RbPtO₆Br in P312, constrained to the RbPtO₆I lattice; HSE06; calculated band gap 2.54 eV
LiRhS₂ in R-3m; PBEsol (remark: doubtful); static dielectric constant 29.4
MnAu₇ in I4/mmm; r2SCAN; net magnetic moment 0.00 μB/atom
Zr₆CuGa in Pm-3; PBEsol (remark: without LO-TO splitting); highest zone-center phonon frequency 248 cm-1
ZrRuCu₂ in P4/mmm; PBEsol (remark: without LO-TO splitting); highest zone-center phonon frequency 239 cm-1
Hg3ZnSTe3 in R3m, +2.4% biaxial strain in the (11-20) plane, other dimensions held; HSE06; calculated smallest direct gap 0.371 eV; energy relative to the unstrained cell 10.94 meV/atom; mean in-plane stress, positive in tension 2.214 GPa
Mg₂AsH in R-3m; RPA@r2SCAN; formation energy -0.27 eV/atom
Cs₃NaS in Pm-3m; SOGGA; volume 61.0 Å³/atom
Ca₂Na₂SeTeF₂ in P4mm; HSE06 (remark: without LO-TO splitting); highest zone-center phonon frequency 322 cm-1
SiS₂ in Pnnm; TM; volume 16.6 Å³/atom; vs experimental value: SiS2 (I-42d): volume = 21.34 Å³/atom (diffraction)
AgAuIn₂ in P-3m1, constrained to the PdAuIn₂ lattice; PBEsol; calculated band gap 0.00 eV
Be₂Si₂PSb₃ in C2; PBEsol0+SOC; calculated band gap 1.51 eV